Task: estimate the PBEsol+DMFT at 600 K result for CrTa17N9 (P1).
Answer: magnetic-ion PDOS normalized to the total DOS at the poorer DMFT gap edge (0 when the gap is absent or determined by a wide band) 0.00 %

Task: estimate the r²SCAN+rVV10 result for In2GePo (I-42d).
Answer: bulk modulus 43 GPa

Task: estimate the r2SCAN meta-GGA result for BaY₂SnSe₆ (barium yttrium tin selenide) (#62).
Answer: calculated density 5.13 g/cm3, decomposition energy ΔEd (compound minus competing phases) 70 meV atom⁻¹ and atomisation energy per atom 4.55 eV/atom

Task: estimate the r²SCAN+rVV10 result for Ag₆Au₂Te₃S (#155).
Answer: total magnetic moment per atom 0.00 μB per atom

Q: What does r2SCAN meta-GGA give for a (011̄1) slab of La₂Pd₁₇ intermetallic (#166)?
A: The surface formation energy is 1.49 J/m2.

Task: estimate the r²SCAN+U result for Co2V2O7 (Fdd2).
Answer: cell volume per atom 12.7 Å³/atom
In the lab, Co2V2O7 (P21/c) shows a volume of 11.71 Å³/atom (diffraction).

Q: What does r2SCAN meta-GGA give for TiVFe₂Ru₄ intermetallic (#123)?
A: The spin-spiral energy gain over the lowest collinear state is 0.0 meV per magnetic atom, the twist rate of the spin spiral is 0 ° per nm and the spin-spiral turn angle between the closest neighbors that turn, measured from collinear alignment is 0.00 °.

Task: estimate the r²SCAN+U+rVV10 result for PtTiSF₆ (#20).
Answer: cell volume per atom 13.5 Å³/atom

Task: estimate the r2SCAN meta-GGA result for Co₂IrSn intermetallic (#11).
Answer: cell volume per atom 14.1 Å³/atom

Task: estimate the r2SCAN meta-GGA result for Ge₂C (#138).
Answer: computed band gap Eg 1.46 eV

Task: estimate the r²SCAN+U result for CdNi₂O₄ (cadmium nickel oxide) (#141).
Answer: site magnetic moment (max.) 1.03 μB, μ_0M_s 0.30 T and energy gain of the FM state over the most stable alternative spin configuration 2 meV per magnetic atom

Q: What does TASK give for K₃Tl₂Sn₄ intermetallic (#71)?
A: The computed TASK lowest direct band gap minus fundamental band gap is 0.00 eV.

Q: What does r²SCAN+U+rVV10 give for CrTiF₈ (chromium titanium fluoride) (#2)?
A: The cell volume per atom is 12.4 Å³/atom.

Task: estimate the r²SCAN+U result for Ti₃SiO₈ (#11).
Answer: formation energy -3.17 eV/atom

Q: What does r2SCAN meta-GGA give for a (0 0 1) slab of WRh intermetallic (#51)?
A: The surface formation energy is 2.38 J/m2.

Q: What does r²SCAN+U give for CuInTc₂O₆ (copper indium technetium oxide) (#146)?
A: The shear modulus G is 75 GPa and the E-modulus is 199 GPa.